Computed values

When rutile-type F2Zn is calculated with GGA-PBEsol (remark: doubtful; without LO-TO splitting), the ω_max(Γ) is 506 1/cm. When it is measured, the highest zone-centre phonon is 522 cm⁻¹ (polarized Raman scattering at room temperature).